[vdW-DF2] NbHf3C4 (Pmmm): mean density of states in a window of roughly ±0.2 eV centred on E_F = 0.234 states/eV per atom
[r2SCAN] BeInAlTeSe3 (P1): average electron effective mass = 0.20 m0
[HSE06] CsRbSn2O3 (R-3m), (10-10) plane strained biaxially by -2.4%, remaining dimensions unchanged: lowest ω_opt(Γ) (< 0 if imaginary) = 49.44 cm-1
[LDA (VWN)] L12 TiCo3 (Pm-3m): mean density of states in a window of roughly ±0.2 eV centred on E_F = 1.534 states/eV per atom, Fermi velocity averaged over the Fermi surface = 2.199 10⁵ m/s, maximum local spin moment = 0.000 Bohr magnetons
[HSE12] MoPdNi4 (F-43m): average volume per atom = 11.6 Å^3/atom
[HSEsol] CoPd3 (Pm-3m): average volume per atom = 14.1 Å^3/atom
[HSE06] tetragonal BaTiO3 (P4mm), -2.4% biaxial strain in the (110) plane: calculated E_g (direct) = 3.442 eV [measured: unstrained BaTiO3 (tetragonal, P4mm): smallest direct gap 3.05 eV (single crystal, 298 K, from k^2 extrapolation, optical absorption edge)]
[HSE06] TiSiC2 (P3m1), -1% uniaxial strain along [0001]: a-axis lattice constant = 3.237 angstrom, cell length c = 5.054 angstrom, D_calc = 3.620 g/cm³, ⟨d_NN⟩ = 1.908 angstrom, distance from titanium to the closest atom in its first coordination shell = 1.960 angstrom, distance from titanium to the furthest atom in its first coordination sphere = 2.095 angstrom
[PBEsol] CoAuSn4 (P4/mmm): average volume per atom = 21.8 Å^3/atom
[GW (G₀W₀@r2SCAN)] B2NP (P-4m2), (110) plane strained biaxially by +3%, remaining dimensions unchanged: calculated E_g (direct) = 2.453 eV
[PBEsol] HgInNO (Pmc21): formation energy from the elements = -0.15 eV per atom
[MACE-MPA-0 (machine-learned potential)] MgCdZn5Se7 (R3m): Hill-averaged shear modulus G_H = 21.01 GPa, Hill Young's modulus E_H = 55.51 GPa, elastic stiffness constant C11 = 86.06 GPa, elastic stiffness constant C12 = 36.72 GPa, elastic stiffness constant C13 = 30.61 GPa, elastic stiffness constant C33 = 97.45 GPa
[PBEsol] CuAsN2 (I-42d), keeping the CuPN2 lattice: calculated band gap = 0.69 eV
[PBEsol] Zr2CuAl2 (P4/mbm): mean density of states in a window of roughly ±0.2 eV centred on E_F = 0.490 states/eV per atom
[PET-MAD-S 1.6 (machine-learned potential)] AgCu5 (P4/mmm), at 5 GPa: lowest ω_opt(Γ) (< 0 if imaginary) = 88.42 cm-1
[B3LYP] Ga3AsP2 (Cmc21): calculated E_g (direct) = 2.204 eV
[r2SCAN] SrTiP2O8 (C2/m) (remark: without LO-TO splitting): ω_max(Γ) = 1197 cm-1
[r2SCAN0+SOC] CsRbH2Br4 (I422): calculated band gap = 6.48 eV
[r2SCAN+D3(BJ)] LuScTe2BrCl (Pmm2): lowest ω_opt(Γ) (< 0 if imaginary) = 51.67 cm-1
[r2SCAN] InPS2Se2 (P1): lowest ω_opt(Γ) (< 0 if imaginary) = 62.48 cm-1, orientationally averaged electronic relative permittivity ε_r,∞ = 5.708, n_avg (long-wavelength limit, mean over directions) = 2.389
[HSE06] MgLaCuP2 (P3m1), -2.4% biaxial strain in the (11-20) plane: calculated E_g (direct) = 1.814 eV, strain energy per atom = 12.85 meV/atom, avg. in-plane stress (+ = tension) = -4.278 GPa
[r2SCAN+D3(BJ)] TiSe2Cl2 (P-1): hole effective mass (harmonic mean over directions) = 1.743 m0
[MS-PBEl] SrHg2Mg2 (I4/mmm): mean density of states in a window of roughly ±0.2 eV centred on E_F = 0.540 states/eV per atom
[PBEsol] ZnTe, ε = +1.6% along [111], all other strain components zero (remark: doubtful): static dielectric constant κ = 11.8 [measured: unstrained ZnTe (F-43m): static permittivity 10.1]
[PET-OMAD-S (machine-learned potential)] Ca4PTe2Cl (I4/mmm) (remark: without LO-TO splitting): ω_max(Γ) = 296 cm-1
[PBEsol] PtZnGe4N4 (P42/mcm): average electron effective mass = 0.35 m0
[OFR2] Cs2ZnO2 (I4/mmm): average electron effective mass = 0.52 m0
[HSE06] Hf2Ge (I4/mcm): formation energy from the elements = -0.74 eV per atom
[PBEsol+D3] Cd3ZnTe3S (Pmm2), +2% strain applied along the [001] axis: average volume per atom = 28.5 Å^3/atom
[N12] Cd3Hg3Se5Te (P3m1), (10-10) plane strained biaxially by -1.5%, remaining dimensions unchanged: strain energy per atom = 5.038 meV/atom, avg. in-plane stress (+ = tension) = -1.642 GPa
[r2SCAN] BaLa2Zn2 (Cmmm), keeping the BaCa2Zn2 lattice: mean density of states in a window of roughly ±0.2 eV centred on E_F = 1.525 states/eV per atom
[r2SCAN] MgIr2Ga (P4/mmm), under biaxial strain of +1.5% in the (100) plane: mean density of states in a window of roughly ±0.2 eV centred on E_F = 0.258 states/eV per atom, Fermi velocity averaged over the Fermi surface = 9.347 10⁵ m/s, strain energy per atom = 7.161 meV/atom, avg. in-plane stress (+ = tension) = 5.332 GPa